Simulation summary

t-ZrO₂
functional: LDA
atomic volume: 11 A^3/atom
expt.: volume 11.13 Å³/atom (diffraction)

Mo₄SeS₃Te₄, nanosheet
functional: HSE06
remark: doubtful
electron affinity: 4.4 eV

Ti2SeS in Imm2, (100) surface, 5.0 Å film
functional: r²SCAN
N(E) within ~0.2 eV of E_F: 0.780 states/eV per atom

Al₃Sb₂As in P3m1, No. 156, germanium-on-aluminum substitution (Ge_{Al}) (next to 1 As and 3 Sb), 1/12 substitution
functional: GGA-PBEsol
substitution energy: 1.0 eV